Computed values

| Compound | Space group | Case | Theory | Volume [Å³ per atom] | measured |
|---|---|---|---|---|---|
| RbMgInBr6 | P312 | - | r2SCAN+D3(BJ)-ATM | 34.8 | - |
| Hf3S3Se2Te | P3m1, no. 156 | ε_biax = +1.5% in the (0001) plane | rVV10 | 25.6 | - |
| Au2CdI4 | P-42m, no. 111 | - | DFT (LDA) | 33.7 | - |
| Pb3MgSe2Te2 | R3m, no. 160 | ε_biax = -1% in the (10-10) plane | hybrid DFT (HSE06) | 29.4 | - |
| ordered Ge0.375Si0.625 | I-42m, no. 121 | - | DFT (PBEsol) | 20.9 | - |
| pyrochlore-type scandium disilicate | - | ε_biax = -1% in the (111) plane | rigid-ion Morse (force field) | 9.7 | unstrained Sc2Si2O7 (C2/m): volume 11.47 Å³/atom (diffraction) |
| NaBa2TaO5 | Immm | - | MACE-MPA-0 (machine-learned potential) | 18.1 | - |
| CdPbTeO6 | P312 | - | LAK | 13.8 | - |